When Ge2SeS (alloy, Pnma) is measured, the smallest direct gap is 1.38 eV (polarised absorption and photoreflectance) and the band gap is 1.28 eV (optical absorption). We ran GW (G₀W₀@r2SCAN) on Ge2SeS (space group Pmc2_1) and found that its computed least direct gap is 1.74 eV, its quasiparticle weight at valence top is 0.76, its quasiparticle weight at conduction bottom is 0.79, its computed band gap with spin-orbit coupling is 1.71 eV and its computed least direct gap with spin-orbit coupling is 1.73 eV. We ran hybrid DFT (HSE06) on C10H16N6O6 (space group P2_1/c) and found that its computed least direct gap is 5.37 eV and its computed band gap with spin-orbit coupling is 5.34 eV. We ran hybrid DFT (HSE06) on Rb3CaMg2Br9 (space group P-3m1) and found that its computed least direct gap is 4.99 eV, its computed band gap with spin-orbit coupling is 4.71 eV and its computed least direct gap with spin-orbit coupling is 4.93 eV. When Tl3Fe2PaO6 (space group P-3m1) is calculated with hybrid DFT (HSE06), the computed least direct gap is 2.44 eV and the computed band gap with spin-orbit coupling is 2.21 eV. We ran r2SCAN+rVV10 on FrPu2Cl7 (space group Cmmm) and found that its computed least direct gap is 1.03 eV and its computed band gap with spin-orbit coupling is 0.72 eV. We ran hybrid DFT (HSE06) on magnesium aluminate (MgAl2O4) (space group R3m) and found that its computed least direct gap is 6.26 eV and its computed band gap with spin-orbit coupling is 6.25 eV. We ran hybrid DFT (HSE06) on K2Fe(TeO4)2·2H2O (space group P-1) and found that its computed least direct gap is 1.68 eV and its computed band gap with spin-orbit coupling is 1.67 eV. We ran hybrid DFT (HSE06) on CsHgPdF5 (space group Imma) and found that its computed least direct gap is 2.66 eV, its computed band gap with spin-orbit coupling is 2.64 eV and its computed least direct gap with spin-orbit coupling is 2.64 eV. When Ba2InV3O11 (space group P21/c) is calculated with hybrid DFT (HSE06), the computed least direct gap is 4.64 eV and the computed band gap with spin-orbit coupling is 4.64 eV. We ran hybrid DFT (HSE06) on C16H14F3NO3 (space group P-1) and found that its computed least direct gap is 4.43 eV and its computed band gap with spin-orbit coupling is 4.39 eV. When C15H18N4O3 (space group P2_1) is calculated with hybrid DFT (HSE06), the computed least direct gap is 4.36 eV and the computed band gap with spin-orbit coupling is 4.36 eV. We ran hybrid DFT (HSE06) on Sr3ZnRu2O9 (space group P-3m1) and found that its computed least direct gap is 2.67 eV. When Ba2CuIrO6 (space group I4/mmm) is calculated with hybrid DFT (HSE06), the computed least direct gap is 1.88 eV. When TbDyO2(CN2) (space group P3m1) is calculated with hybrid DFT (HSE06) (remark: 4f levels left out), the computed least direct gap is 5.17 eV. When Cu3InO6 (space group Cmmm) is calculated with hybrid DFT (HSE06), the computed least direct gap is 1.89 eV. When Fr2Cu3NiF10 (space group P-1) is calculated with hybrid DFT (HSE06), the computed least direct gap is 4.44 eV and the computed band gap with spin-orbit coupling is 4.28 eV.